Simulation summary

[hybrid DFT (HSE06)] tetragonal Pt2FeTa (I4/mmm, #139), (100) surface plane, 5.7-Å-thick slab: magnetization M = 0.80 μB/atom
[hybrid DFT (HSE06)] cubic Rh3Pu (Pm-3m, #221), (111) surface plane, 9.1-Å-thick slab: electron work function = 3.89 eV
[DFT (r2SCAN)] Hf2PdAu3 (P4mm), (110) surface, 4.9 Å film: mean nearest-neighbor separation = 2.741 Å, distance between the top and bottom atomic planes of the slab = 2.697 Å, smallest interatomic separation = 2.633 Å
[hybrid DFT (HSE06)] tetragonal Zr2YN3 (I4/mmm, #139), O_N (next to 1 Y and 5 Zr), substituted fraction x = 1/15: near-Fermi-level density of states (DOS, window half-width ≈ 0.4 eV) = 0.204 states/eV per atom
[AM05] tetragonal Ta2NiO6 (P42/mnm, #136), Si_Ni, substituted fraction x = 1/4: total spin moment ms of the cell = 4 Bohr magnetons, largest atomic spin magnetic moment = 1.317 Bohr magnetons
[DFT (PBEsol)] K2Al2SeSTe2 (C2) (remark: doubtful: the cell and its end members may not have kept one structure): ΔH_mix relative to KAlSTe (I212121) and KAlSeTe (I212121) = -1.263 meV/atom
[hybrid DFT (HSE06)] GeBi4Te7 (P-3m1), Si substituting for Te (site 2 of 4), 1 in 21: calculated largest Eg near the Fermi energy = 0.436 eV, calculated ε(lowest unoccupied) − ε(highest occupied) = 0.000 eV [experiment: undoped GeBi4Te7 (P-3m1): band gap = 0.22 eV (0 K, intrinsic conductivity against temperature)]
[DFT (r2SCAN)] monoclinic Bi2AgIrO8 (P2/m, #10), Vac_O× (site 2 of 3), supercell size: 24 atoms (remark: doubtful: the result may have an error that comes from the set-up or the analysis): average outward displacement of the defect's nearest neighbors = 0.203 Å
[PET-MAD-S 1.6+D3(BJ) (machine-learned potential)] cubic AgScFr2Cl6 (Fm-3m, #225): lowest zone-center optical phonon frequency (negative if imaginary) = 42.99 cm^-1
[DFT (PBEsol)] rhombohedral Co2Sb3 (R-3c, #167), (11-20) surface plane, 9.6-Å-thick slab: surface energy γ = 1.20 J m⁻²
[DFT (LDA)] hexagonal AlZrMg (P-62m, #189), (10-10) surface plane, 6.8-Å-thick slab: near-Fermi-level density of states (DOS, window half-width ≈ 0.2 eV) = 1.105 states/eV per atom
[TM] Co2AlSi2 (P-3m1), Ga substituting for Co, 1 in 12: near-Fermi-level density of states (DOS, window half-width ≈ 0.4 eV) = 0.247 states/eV per atom
[hybrid DFT (HSE06)] tetragonal Al6PtSr (P4/mmm, #123), Vac_Sr×, 32-atom supercell, elemental reference states (remark: doubtful: it includes the strain energy of another functional's geometry): formation enthalpy = 3.03 eV
[DFT (PBEsol)] tetragonal NiRuCaSi2 (I-4m2, #119): E_form = -0.73 eV atom⁻¹
[DFT (r2SCAN)] Pd6Au3In2Sb (Immm), (001) surface, 19.3 Å film: electron work function = 4.78 eV
[DFT (r2SCAN)] Na2CoSe2 (Ibam), neutral Co-on-Na antisite, 30-atom cell, from the pure elements (remark: not the ground state; doubtful: it includes the strain energy of another functional's geometry): formation enthalpy = 1.56 eV